## CuInO2 (space group P3m1)
LDA results
volume: 13.2 Å³/atom
experimental value: CuInO2 (R-3m): volume 13.60 Å³/atom (diffraction)

## MnCoB2 (space group P21/m)
PET-OMat-S (machine-learned potential) results
shear modulus (Hill average): 150.8 GPa
Young's modulus (Hill average): 378.7 GPa
Poisson's ratio (Hill average): 0.255
longitudinal speed of sound in a polycrystal: 8.097 km/s
transverse speed of sound in a polycrystal: 4.643 km/s
elastic Debye temperature: 766.5 K

## HgBe3S4 (space group P3m1)
PBE results
elastic Debye temperature: 407.5 K

## PbMnSe2 (space group I41/amd), on the lattice of CaMnSe2
PBE results
net magnetic moment: 0.00 μB/atom

## SnVS4, sheet
PBEsol results
theoretical band gap: 0.00 eV

## lanthanum gallium vanadium oxide (La3Ga5VO14) (space group P321)
PBE+U results
lattice constant a: 8.302 Å
lattice constant c: 5.147 Å

## scandium indium aluminum nitride (Sc4InAl3N8) (space group C2/m), -0.5% [100] uniaxial strain
PBE results
longest distance from Al to its first shell of neighbours: 2.287 Å
mean transverse strain: 0.129 %

## lead chromium gallium oxide (Pb2CrGaO5) (space group Ima2)
r2SCAN results
largest spin moment on one atom: 2.860 μB